DFT results

Q: What does DFT-PBEsol give for a Sr-on-Ba substitution (Sr_Ba) (4-fold site) in Ba5As2 [#15] (Sr doping level: 5%)?
A: The density of states within about 0.4 eV of the Fermi energy is 0.966 states/eV per atom.

Task: estimate the hybrid DFT (HSE06) result for Hg2Cd2SiGeSe8 [#5].
Answer: theoretical Eg 1.81 eV

Q: What does DFT (r2SCAN) give for a (110)-cut slab of AlRh2Nb (≈8 Å thick, Al → Ga substitution at the outermost Al sites)?
A: The E_vac − EF is 4.50 eV.

When Eu2PBr (R-3m) is measured, a = 4.385, c = 21.9 Å.
Task: estimate the DFT-PBEsol result for Eu2PBr [R-3m].
Answer: lattice parameter a 4.205 Å, cell length c 20.97 Å, calculated density 6.436 g/cm³, mean NN distance 2.931 Å and minimum distance between any two atoms 2.866 Å